DFT results

We ran r2SCAN+D3(BJ)-ATM on cubic KLaZrTiO6 (F-43m, no. 216) and found that its volume is 13 Å³/atom.

We ran MGGAC on cubic K2CaPbBr6 (Fm-3m, no. 225) and found that its hole mass (harmonic mean over directions) is 1.223 m_e and its median energy of the optical transitions is 8.416 eV.

We ran HSE06 on Mg2LuTaO6 (R3) (remark: doubtful) and found that its hole mass (harmonic mean over directions) is 2.038 m_e.

When cubic Nb3In (Pm-3n, no. 223) (-0.75% strain applied along the [110] axis) is calculated with r²SCAN, the volume is 19 Å³/atom. Measurements on unstrained Nb3In (Pm-3n) find a volume of 18.64 Å³/atom (diffraction).